Simulation summary

crystal  symmetry  case  theory  result  experiment
Cu1 Mg4 Rh1  P4/mmm  -  r2SCAN  lattice constant a 3.197 Å; unit cell dimension c 10.04 Å; density 4.266 g/cm^3; average distance from each atom to its closest neighbor 2.689 Å  -
At5 Cs2 Li3  C2/m  +2.4% biaxial strain in the (100) plane  HSE06  lattice constant a 16.95 Å; b-axis length 4.980 Å; unit cell dimension c 11.60 Å; density 5.025 g/cm^3; average distance from each atom to its closest neighbor 3.102 Å; minimum first-shell coordination distance d_min of At 2.810 Å  -
wurtzite ZnO  P63mc  -  r2SCAN  lattice constant a 3.235 Å; unit cell dimension c 5.212 Å; density 5.721 g/cm^3; average distance from each atom to its closest neighbor 1.970 Å; mean nearest-neighbour (NN) distance of zinc for a coordination number of 4 1.972 Å  a = 3.252, c = 5.203 Å, density = 5.6 g/cm³ (zincite)
cuprite Cu2O  -  -  HSE06  lattice constant a 4.281 Å; density 6.056 g/cm^3; average distance from each atom to its closest neighbor 1.854 Å; mean nearest-neighbour (NN) distance of oxygen for a coordination number of 4 1.854 Å  a = 4.26 Å (cubic), density = 6 g/cm³ (293 to 298 K)